Computed values

| crystal | space group | functional | result | expt. |
|---|---|---|---|---|
| KBiO2 | Fdd2 | HSE06 hybrid DFT | computed minimum direct band gap 3.68 eV | - |
| CsNiVF6 | Imma | r2SCAN+U | atomic volume 16 Å³ per atom | - |
| RbTl2SbF6 | Cm, no. 8 | HSE06 hybrid DFT | computed band gap Eg 4.5 eV | - |
| VReCl6 | R3 | r2SCAN meta-GGA | magnetisation μ_0M computed with the r²SCAN functional 0.00 T | - |
| K2Ni3S4 | Fddd | HSE06 hybrid DFT | computed minimum direct band gap 2.42 eV | - |
| NaLiV2O4 | C2/m, no. 12 | r2SCAN+U | mass per unit volume 4.19 g/cc; E_hull (compound itself excluded from the hull) 4 meV per atom | - |
| zabuyelite (lithium carbonate) | - | r2SCAN meta-GGA | total magnetic moment per atom 0.0 μB per atom | - |
| LaBi2O4Cl | P4/mmm, no. 123 | HSE06 hybrid DFT | computed band gap Eg 2.2 eV | LaBi2O4Cl (P21/c): band gap 2.79 eV (powder, optical absorption edge) |
| ZrSi2S6 | C222, no. 21 | HSE06 hybrid DFT | computed band gap Eg 2.9 eV | - |
| NbVO3(OH) | Cc, no. 9 | r2SCAN+rVV10 | atomic volume 10 Å³ per atom | - |
| VRe3Ru2 | P-62m, no. 189 | r2SCAN meta-GGA | enthalpy of formation 0.0 eV/atom | - |
| SrFe2O5 | Pbam, no. 55 | r2SCAN meta-GGA | total magnetic moment per atom 0.0 μB per atom | - |